Q: What does r2SCAN give for rutile TiO2?
A: The atomic volume is 10.4 Å³ per atom.
As measured, it has a volume of 10.41 Å³/atom (diffraction).

Task: estimate the BEEF-vdW result for FeRu2Co2Pt4 in Cm (remark: doubtful: it includes the strain energy of another functional's geometry).
Answer: formation energy 0.03 eV atom⁻¹